formula; space group; system; method; remark; result; observed
B4N3P; Cm; (010) surface plane, 5.5 Å film; PBEsol; doubtful: it includes the strain energy of another functional's geometry; specific surface energy 0.58 J m⁻²; -
HfS3SeZr; Pm; freestanding sheet, 1 layer; PBE+D3(BJ); -; cleavage energy 0.40 J m⁻²; -
GeSi7; P-43m; P incorporated on the Ge sublattice, 1 in 4; LAK; doubtful; "total spin moment per cell 0.282 Bohr magnetons; largest local spin magnetic moment μ_spin 0.007 Bohr magnetons"; -
BaLi4P2; I41/amd; (110) surface plane, 6.6 Å film; vdW-DF-cx; -; ionization potential (IP) 2.94 eV; -
layered hexagonal AlN; -; (10-10) surface plane, 5.7 Å film; PBE; -; "mean nearest-neighbor separation 1.883 Å; distance between the top and bottom atomic planes of the slab 3.901 Å; smallest interatomic separation 1.870 Å"; -
BaS2; C2/c; -; MACE-MPA-0+D3(BJ) (machine-learned potential); -; volume 29.4 Å³/atom; volume 29.04 Å³/atom (diffraction)
tetragonal rutile O2V; -; (001) surface plane, 7.0 Å film; PBE; doubtful: it includes the strain energy of another functional's geometry; specific surface energy 1.24 J m⁻²; -
CsHgSSbSe2; Cmc21; -; LDA; -; E_form -0.56 eV atom⁻¹; -
Mg2SSe; P-4m2; neutral Mg vacancy, 32-atom cell; PBE; -; "total spin moment per cell 2.001 Bohr magnetons; largest local spin magnetic moment μ_spin 0.299 Bohr magnetons"; -
O4Sn3Zn; -; freestanding sheet; PBE; doubtful; electron affinity 2.74 eV; -
Mo4SSe7; R3m; -; LAK; -; calculated band gap 1.04 eV; -
PbSnS2; R-3m; (10-10) surface, 5.9 Å film; HSE06@PBE; -; ionization potential (IP) 4.79 eV; -